bond-order (force field) run on wurtzite AsGa (space group P63mc, #186), -0.75% uniaxial strain along [11-20] (remark: without LO-TO splitting) finished: highest zone-center phonon frequency = 311 cm⁻¹ [expt.: AsGa (P63mc): highest zone-centre phonon 267 cm⁻¹ (nanostructure, Raman scattering at room temperature)]
DFT (LDA) run on Ag2KPS4 (space group I-42m, #121) (remark: without LO-TO splitting) finished: highest zone-center phonon frequency = 529 cm⁻¹
DFT-r2SCAN run on BiINaP (space group R3m, #160) (remark: without LO-TO splitting) finished: highest zone-center phonon frequency = 265 cm⁻¹
PET-MAD-S 1.6 (machine-learned potential) run on Mg3Pb5S7Se (space group R3m) (remark: without LO-TO splitting) finished: highest zone-center phonon frequency = 317 cm⁻¹
PET-OMAD-S+D3(BJ) (machine-learned potential) run on Al3As4Ga3P2 (space group Cm, #8) (remark: without LO-TO splitting) finished: highest zone-center phonon frequency = 432 cm⁻¹
MACE-MPA-0+D3(BJ) (machine-learned potential) run on Cu2GaInO4 (space group P-3m1, #164), +2.4% biaxial strain in the (0001) plane, other dimensions held (remark: without LO-TO splitting) finished: highest zone-center phonon frequency = 647 cm⁻¹
SevenNet-0 (machine-learned potential) run on PbS6Ti2Zr (space group P4/mmm, #123) (remark: doubtful: it relaxed to a cell whose proportions differ from the given one's by over 8%; without LO-TO splitting) finished: highest zone-center phonon frequency = 431 cm⁻¹
DFT-PBE run on MgInAlO4 (space group R3m) (remark: without LO-TO splitting) finished: highest zone-center phonon frequency = 686 cm⁻¹
DFT-PBE run on Pd2Si (space group I4/mmm, #139) (remark: without LO-TO splitting) finished: highest zone-center phonon frequency = 311 cm⁻¹
DFT-PBEsol run on B2 AlPd (space group Pm-3m, #221), -1.6% uniaxial strain along [110] (remark: without LO-TO splitting) finished: highest zone-center phonon frequency = 249 cm⁻¹
MACE-MPA-0 (machine-learned potential) run on NbTe2, free-standing 2D crystal (remark: without LO-TO splitting) finished: highest zone-center phonon frequency = 238 cm⁻¹
SevenNet-l3i5 (machine-learned potential) run on CoCrF4 (space group Cmmm) (remark: without LO-TO splitting) finished: highest zone-center phonon frequency = 435 cm⁻¹
PET-OMAD-S (machine-learned potential) run on ZnSnNAs (space group R3m) (remark: without LO-TO splitting) finished: highest zone-center phonon frequency = 450 cm⁻¹
DFT-PBE run on NiPbC (space group F-43m) (remark: without LO-TO splitting) finished: highest zone-center phonon frequency = 197 cm⁻¹
DFT-PBEsol run on Al2PAs (space group R3m), -0.5% uniaxial strain along [0001] (remark: without LO-TO splitting) finished: highest zone-center phonon frequency = 421 cm⁻¹
PBE+D3(BJ) run on Cl2N2TiZr (space group Pmm2, #25) (remark: without LO-TO splitting) finished: highest zone-center phonon frequency = 681 cm⁻¹